{"compound": "LaAlO3", "space_group": "Imma, #74", "method": "G0W0@r2SCAN", "least direct gap by G0W0 from r2SCAN [eV]": 5.74, "excess of the least direct gap over the band gap by G0W0 from r2SCAN [eV]": 0.00, "measured": "LaAlO3 (R-3c): band gap = 5.6 eV (single crystal, optical measurement)"}
{"compound": "Si3AsP2Cl3", "space_group": "P31m, #157", "system": "start: r²SCAN", "method": "G0W0@r2SCAN", "least direct gap by G0W0 from r2SCAN [eV]": 4.24, "excess of the least direct gap over the band gap by G0W0 from r2SCAN [eV]": 0.58}
{"compound": "HoTiTaO6", "space_group": "Pna2_1, #33", "system": "start: r²SCAN", "method": "G0W0@r2SCAN", "remark": "4f levels left out", "least direct gap by G0W0 from r2SCAN [eV]": 5.23, "excess of the least direct gap over the band gap by G0W0 from r2SCAN [eV]": 0.00}
{"compound": "K4InBr5", "space_group": "I4/m, #87", "system": "start: r²SCAN", "method": "G0W0@r2SCAN", "least direct gap by G0W0 from r2SCAN [eV]": 5.07, "excess of the least direct gap over the band gap by G0W0 from r2SCAN [eV]": 0.00}
{"compound": "LiBe3GaS5", "space_group": "P1", "system": "start: r²SCAN", "method": "G0W0@r2SCAN", "least direct gap by G0W0 from r2SCAN [eV]": 5.42, "excess of the least direct gap over the band gap by G0W0 from r2SCAN [eV]": 0.50}
{"compound": "LaBiO2Te", "space_group": "Cmcm", "system": "start: r²SCAN", "method": "G0W0@r2SCAN", "least direct gap by G0W0 from r2SCAN [eV]": 2.27, "excess of the least direct gap over the band gap by G0W0 from r2SCAN [eV]": 0.31}
{"compound": "ZnI2", "space_group": "I-42d, #122", "system": "start: r²SCAN", "method": "G0W0@r2SCAN", "least direct gap by G0W0 from r2SCAN [eV]": 4.75, "excess of the least direct gap over the band gap by G0W0 from r2SCAN [eV]": 0.00, "measured": "ZnI2 (I41/acd): band gap = 4.75 eV"}
{"compound": "KB5C", "space_group": "P4mm, #99", "method": "G0W0@r2SCAN", "least direct gap by G0W0 from r2SCAN [eV]": 2.17, "excess of the least direct gap over the band gap by G0W0 from r2SCAN [eV]": 0.08}
{"compound": "CaGeO3", "space_group": "R-3c, #167", "system": "start: r²SCAN", "method": "G0W0@r2SCAN", "least direct gap by G0W0 from r2SCAN [eV]": 4.48, "excess of the least direct gap over the band gap by G0W0 from r2SCAN [eV]": 0.14}
{"compound": "AgTe", "space_group": "P2_1/c, #14", "system": "start: r²SCAN", "method": "G0W0@r2SCAN", "least direct gap by G0W0 from r2SCAN [eV]": 1.19, "excess of the least direct gap over the band gap by G0W0 from r2SCAN [eV]": 0.27, "measured": "AgTe (orthorhombic, Pnma): band gap = 0.73 eV"}
{"compound": "AlSbO4", "space_group": "I4_1md, #109", "system": "start: r²SCAN", "method": "G0W0@r2SCAN", "least direct gap by G0W0 from r2SCAN [eV]": 4.35, "excess of the least direct gap over the band gap by G0W0 from r2SCAN [eV]": 0.00}
{"compound": "ilmenite-type TiSnO3", "space_group": "R-3", "system": "start: r²SCAN", "method": "G0W0@r2SCAN", "least direct gap by G0W0 from r2SCAN [eV]": 2.93, "excess of the least direct gap over the band gap by G0W0 from r2SCAN [eV]": 0.49}
{"compound": "NaLaO2", "space_group": "I4_1/amd, #141", "method": "G0W0@r2SCAN", "least direct gap by G0W0 from r2SCAN [eV]": 5.19, "excess of the least direct gap over the band gap by G0W0 from r2SCAN [eV]": 0.00}
{"compound": "HgZn2S3", "space_group": "Cc", "method": "G0W0@r2SCAN", "least direct gap by G0W0 from r2SCAN [eV]": 2.30, "excess of the least direct gap over the band gap by G0W0 from r2SCAN [eV]": 0.00}
{"compound": "wurtzite ZnTe", "space_group": "P63mc", "method": "G0W0@r2SCAN", "least direct gap by G0W0 from r2SCAN [eV]": 2.55, "excess of the least direct gap over the band gap by G0W0 from r2SCAN [eV]": 0.00, "measured": "ZnTe (P63mc): band gap = 2.3 eV (nanostructure, micro-photoluminescence of single nanowires at room temperature)"}
{"compound": "BeB2S4", "space_group": "Pna2_1, #33", "method": "G0W0@r2SCAN", "least direct gap by G0W0 from r2SCAN [eV]": 3.76, "excess of the least direct gap over the band gap by G0W0 from r2SCAN [eV]": 0.00}
{"compound": "RaSrHf2O6", "space_group": "Cmcm", "method": "G0W0@r2SCAN", "least direct gap by G0W0 from r2SCAN [eV]": 5.95, "excess of the least direct gap over the band gap by G0W0 from r2SCAN [eV]": 0.00}
{"compound": "ScSbO4", "space_group": "Cmmm", "method": "G0W0@r2SCAN", "least direct gap by G0W0 from r2SCAN [eV]": 4.06, "excess of the least direct gap over the band gap by G0W0 from r2SCAN [eV]": 0.00}
{"compound": "KSnAs", "space_group": "P63mc", "system": "start: r²SCAN", "method": "G0W0@r2SCAN", "least direct gap by G0W0 from r2SCAN [eV]": 1.17, "excess of the least direct gap over the band gap by G0W0 from r2SCAN [eV]": 0.02}
{"compound": "NaYMgSb2", "space_group": "P3m1", "system": "start: r²SCAN", "method": "G0W0@r2SCAN", "least direct gap by G0W0 from r2SCAN [eV]": 2.11, "excess of the least direct gap over the band gap by G0W0 from r2SCAN [eV]": 0.81}
{"compound": "GaSbO4", "space_group": "Cmmm, #65", "system": "start: r²SCAN", "method": "G0W0@r2SCAN", "least direct gap by G0W0 from r2SCAN [eV]": 3.62, "excess of the least direct gap over the band gap by G0W0 from r2SCAN [eV]": 0.00}
{"compound": "Rb2WO4", "space_group": "Fd-3m, #227", "method": "G0W0@r2SCAN", "least direct gap by G0W0 from r2SCAN [eV]": 7.43, "excess of the least direct gap over the band gap by G0W0 from r2SCAN [eV]": 0.18}
{"compound": "AlSb", "space_group": "F-43m", "method": "G0W0@r2SCAN", "least direct gap by G0W0 from r2SCAN [eV]": 2.44, "excess of the least direct gap over the band gap by G0W0 from r2SCAN [eV]": 0.41, "measured": "smallest direct gap = 2.3 eV (zincblende, 0 K, at zone centre)"}
{"compound": "K3VO4", "space_group": "I-42m", "method": "G0W0@r2SCAN", "least direct gap by G0W0 from r2SCAN [eV]": 6.22, "excess of the least direct gap over the band gap by G0W0 from r2SCAN [eV]": 0.07}
{"compound": "CsBrF", "space_group": "I4/mmm, #139", "method": "G0W0@r2SCAN", "least direct gap by G0W0 from r2SCAN [eV]": 5.61, "excess of the least direct gap over the band gap by G0W0 from r2SCAN [eV]": 0.07}
{"compound": "PdGa2Se4", "space_group": "I4/m", "system": "start: r²SCAN", "method": "G0W0@r2SCAN", "least direct gap by G0W0 from r2SCAN [eV]": 2.47, "excess of the least direct gap over the band gap by G0W0 from r2SCAN [eV]": 0.06}
{"compound": "InGaAl2Sb4", "space_group": "R3m, #160", "system": "start: r²SCAN", "method": "G0W0@r2SCAN", "least direct gap by G0W0 from r2SCAN [eV]": 0.85, "excess of the least direct gap over the band gap by G0W0 from r2SCAN [eV]": 0.00}
{"compound": "LiGeSbTe3", "space_group": "P3m1", "system": "start: r²SCAN", "method": "G0W0@r2SCAN", "least direct gap by G0W0 from r2SCAN [eV]": 1.16, "excess of the least direct gap over the band gap by G0W0 from r2SCAN [eV]": 0.07}
{"compound": "CdIn2Se4", "space_group": "P-42m, #111", "method": "G0W0@r2SCAN", "least direct gap by G0W0 from r2SCAN [eV]": 2.10, "excess of the least direct gap over the band gap by G0W0 from r2SCAN [eV]": 0.00, "measured": "smallest direct gap = 1.65 eV (α, thermoreflectance)"}
{"compound": "double perovskite Sr2LuNbO6", "method": "G0W0@r2SCAN", "least direct gap by G0W0 from r2SCAN [eV]": 5.40, "excess of the least direct gap over the band gap by G0W0 from r2SCAN [eV]": 0.09}
{"compound": "KCdSb3O6", "space_group": "R3, #146", "method": "G0W0@r2SCAN", "least direct gap by G0W0 from r2SCAN [eV]": 3.03, "excess of the least direct gap over the band gap by G0W0 from r2SCAN [eV]": 0.00}
{"compound": "BaTiO2F2", "space_group": "Cc", "method": "G0W0@r2SCAN", "least direct gap by G0W0 from r2SCAN [eV]": 5.67, "excess of the least direct gap over the band gap by G0W0 from r2SCAN [eV]": 0.06}